DFT results

Rb₄Ag₃O₂ (P321) by r2SCAN+rVV10 (remark: the magnetic order is undecided) -> net magnetization 0.0 μB/atom
aluminium arsenate (I4₁md), temperature: 300, grain: 20 by DFT (r2SCAN) -> maximum directional lattice thermal conductivity at 300 K from the Boltzmann transport equation with r2SCAN 30.92 W m⁻¹ K⁻¹, direction-averaged phonon thermal conductivity of the isotopically pure crystal at 300 K from the Boltzmann transport equation with r2SCAN 27.83 W m⁻¹ K⁻¹, 4-phonon to total scattering rate ratio for heat-carrying modes (phonon BTE, r2SCAN, 300 K) 3.0 %, thermal-conductivity-weighted median phonon mean free path at 300 K from r2SCAN BTE calculations 77.4 nm, r2SCAN-BTE κl ∥ a at 300 K 26.24 W m⁻¹ K⁻¹, lattice thermal cond. κ_latt ∥ b (T = 300 K, r2SCAN, Boltzmann eq.) 26.24 W m⁻¹ K⁻¹
zinc germanium nitride (Pca2₁) by hybrid DFT (HSE06) -> theoretical direct band gap 3.09 eV, bandgap calculated with spin–orbit coupling (SOC) 3.09 eV; vs experiment: ZnGeN2 (Pna21): band gap = 3.4 eV (photoluminescence)
Sc₂O (Fd-3m) by DFT (r2SCAN) -> ρph(300 K) along the best-conducting direction (r2SCAN) 79.91 uOhm cm, resistivity ratio of the least conductive to the most conductive direction at the r2SCAN level 1.00, electrical resistivity due to phonon scattering at 77 K, calculated with Ziman's formula and the r2SCAN functional 7.65 uOhm cm, temperature coefficient of the phonon-limited resistivity at 300 K in r2SCAN 0.400 % per K, r2SCAN Drude scattering time τ at 300 K 12.6 fs, r2SCAN plasma frequency 2.20 eV
β-TaON (P21/c) by r2SCANh -> cell volume per atom 11 Å³/atom; vs experiment: volume = 10.76 Å³/atom (diffraction)
CoSc3O6 (R-3), temperature: 300 by hybrid DFT (HSE06) -> lattice thermal cond. κ_latt ∥ c (T = 300 K, HSE06, Boltzmann eq.) 19.09 W m⁻¹ K⁻¹
Sc2CoNi (Fm-3m) by r2SCAN+rVV10 -> largest atomic magnetic moment 1.36 Bohr magnetons, spontaneous magnetization 0.20 T, absolute spin polarisation at the Fermi level 73 %, energy gain of the FM state over the most stable alternative spin configuration 23 meV per magnetic atom
CaPbSnTe₃ (Imm2), temperature: 300 by Boltzmann equation in r2SCAN+rVV10 -> isotropic average of the lattice thermal conductivity tensor at 300 K (Boltzmann transport, r2SCAN meta-GGA) 1.03 W m⁻¹ K⁻¹, lattice thermal conductivity along the least conductive direction at 300 K (BTE, r2SCAN) 0.70 W m⁻¹ K⁻¹, ratio of maximum to minimum directional lattice thermal conductivity at 300 K from the Boltzmann transport equation with the r2SCAN functional 2.32, r2SCAN BTE mode-averaged phonon linewidth normalized by frequency at 300 K 6.66 %, off-diagonal share of the lattice thermal conductivity at 300 K from r2SCAN Boltzmann transport 20.70 %
Ta3B8 (Fmmm) by r2SCAN with the coupling to phonons -> γ (r2SCAN) 5.46 mJ/(mol K²)
HfSn3O8 (Cmmm) by DFT (r2SCAN) -> modulus of elasticity in shear 100 GPa, Young's modulus 259 GPa
sodium magnesium hydride (Pnma) by DFT (r2SCAN) -> modulus of elasticity in shear 31 GPa, Young's modulus 74 GPa
K2CdZn2GeTe6 (C2/c) by DFT (r2SCAN) -> bulk elastic modulus 21 GPa
CsBa₂LaNi₈P₈ (P4/nmm) by DFT (r2SCAN) -> cell volume per atom 18 Å³/atom
Ca₄ZrN₃ (P2₁/m), wavelength: 633, thickness: 10 by DFT (r2SCAN) -> reflectance difference between polarizations at 633 nm 23 points, mean absorption cross section per unit volume of a small sphere in water at wavelengths from 400 to 700 nm 14.5 μm² per μm³, mean absorption cross section per unit volume of a small sphere in water at wavelengths from 700 to 1350 nm 20.0 μm² per μm³, average interband ε2 from 800 to 2500 nm 7.7
CuTaMoO₆ (P2₁) by DFT (r2SCAN) (remark: without LO-TO splitting) -> highest-frequency Γ mode without LO–TO splitting 923 1/cm
Rh2O3 (Pbcn) by hybrid DFT (HSE06) -> lattice contribution to the a-axis thermal conductivity at 300 K (HSE06 + BTE) 47.17 W m⁻¹ K⁻¹, κph,b (300 K, HSE06 BTE) 58.95 W m⁻¹ K⁻¹, lattice thermal cond. κ_latt ∥ c (T = 300 K, HSE06, Boltzmann eq.) 58.02 W m⁻¹ K⁻¹, Λ50 at 300 K (phonon BTE, HSE06) 137.3 nm, isotopically pure mean κL at 300 K (HSE06, BTE) 54.95 W m⁻¹ K⁻¹, relative contribution of four-phonon processes to the scattering of heat-carrying modes at 300 K, from the Boltzmann transport equation with HSE06 1.3 %
CuBe₂CoO₄ (I-4) by r2SCAN+U -> net magnetization 0.0 μB/atom
Au2Zn3 (P-3m1), (02-21) surface by r2SCAN+rVV10 -> work function Φ 4.3 eV
TiV₃C₄ (R-3m), spin-orbit: if heavy by linear response in r2SCAN -> electron-phonon coupling parameter λel-ph 0.88
MgSiN2 (Pna21) by DFT (r2SCAN) -> ρ 3.13 g/cm^3, formation energy ΔEcp relative to the most competing phases 18 meV per atom, E_coh 5.34 eV/atom
KTaO₂F (P3₁21) by DFT (r2SCAN) -> ρ 6.67 g/cm^3, formation energy ΔEcp relative to the most competing phases 147 meV per atom, E_coh 5.90 eV/atom, DOS at EF 0.32 per eV per atom
PbHg₃Ti₄O₁₂ (R-3) by r2SCAN+rVV10 -> formation energy per atom -2.3 eV/atom
MgIn₂Te₂Se₂ (C2) by r2SCAN+rVV10 -> ρ 4.98 g/cm^3, formation energy ΔEcp relative to the most competing phases 41 meV per atom, E_coh 3.25 eV/atom
FePtSb₂Te₂ (P2₁), temperature: 300 by Boltzmann equation in PET-MAD, on a structure that the potential relaxed and DFT didn't -> fractional contribution of the wave-like channel to κph at T = 300 K from the BTE using a machine-learning potential (MLP) 1.00 %, fraction of the scattering of heat-carrying phonons arising from four-phonon (4ph) processes at 300 K in a Boltzmann transport calculation with a machine learning interatomic potential (MLIP) 3.0 %, Λ50 at 300 K (phonon BTE, MLIP) 85.4 nm, κph(300 K) along a from Boltzmann transport with a machine-learned force field 10.14 W m⁻¹ K⁻¹, MLIP-based phonon thermal conductivity in the b direction at 300 K from Boltzmann transport theory 10.49 W m⁻¹ K⁻¹, c-axis lattice thermal conductivity at 300 K from the Boltzmann transport equation with a machine-learned potential 10.57 W m⁻¹ K⁻¹
Ta2Mn3Ge (P63/mmc) by DFT (r2SCAN) -> largest atomic magnetic moment 2.18 Bohr magnetons, spontaneous magnetization 0.00 T, absolute spin polarisation at the Fermi level 0.00 %, energy gain of the FM state over the most stable alternative spin configuration -38 meV per magnetic atom
In₃As₂P (Cmc2₁), wavelength: 850, thickness: 1500, diameter: 30, bias: 3, gap: HSE06, bands: hse06, hole mobility: 200 by a device simulation on DFT inputs (remark: with an input set by hand) -> μh (photodiode) 200.0 cm2/V·s
InGeAsSe (R3m) by r2SCAN+rVV10 -> net magnetization 0.0 μB/atom
Ru₂Ir₃ (R-3m) by DFT (r2SCAN) -> ρ 18.57 g/cm^3, formation energy ΔEcp relative to the most competing phases 34 meV per atom, E_coh 6.79 eV/atom, DOS at EF 0.86 per eV per atom
LiAuTl (P6₃/mmc) by DFT (r2SCAN) -> ρ 11.11 g/cm^3, formation energy ΔEcp relative to the most competing phases 56 meV per atom, E_coh 2.66 eV/atom, DOS at EF 0.30 per eV per atom
Sn3Ge (P-4m2) by DFT (r2SCAN) -> cell volume per atom 32 Å³/atom
CaLaC₄ (I4₁/amd) by DFT (r2SCAN) -> minimum plasma energy over polarizations 3.04 eV, intermediate-to-maximum principal plasma frequency ratio 1, solar absorption efficiency of a flat surface 46 %, visible light transmittance of a film 200 nm thick 29 %, plasmonic quality factor −ε1/ε2 at 555 nm 0.00, reflectivity at 555 nm 18 %
Na₂Cd₃SnO₆ (Fddd), temperature: 300 by Boltzmann equation in r2SCAN -> isotropic average of the lattice thermal conductivity tensor at 300 K (Boltzmann transport, r2SCAN meta-GGA) 2.72 W m⁻¹ K⁻¹, lattice thermal conductivity along the least conductive direction at 300 K (BTE, r2SCAN) 2.20 W m⁻¹ K⁻¹, ratio of maximum to minimum directional lattice thermal conductivity at 300 K from the Boltzmann transport equation with the r2SCAN functional 1.52, mean relative phonon linewidth at 300 K (r2SCAN) 3.3 %, wave-like tunneling fraction of the lattice thermal conductivity at 300 K calculated with r2SCAN 18 %